body-centered cubic Mo; PBEsol; atomic volume: 15 Å³ per atom; vs observed: volume 15.58 Å³/atom (diffraction)
BaMg4La (F-43m); PBEsol; atomic volume: 30 Å³ per atom